DFT results

[DFT-PBEsol] Mg₂SnSiN₄ (I-4, No. 82), -3% (001) biaxial strain: volume = 11.9 Å³/atom
[DFT-PBEsol] B8 aluminum arsenide, -1% (0001) biaxial strain: volume = 17.9 Å³/atom; vs expt.: unstrained AlAs (F-43m): volume 22.67 Å³/atom (diffraction)
[DFT-HSE06] MgSc2SnO6 (P-6m2): volume = 12.0 Å³/atom
[DFT-PBEsol] Cs₃KRb₂Te₆ (Imm2, No. 44): volume = 49.4 Å³/atom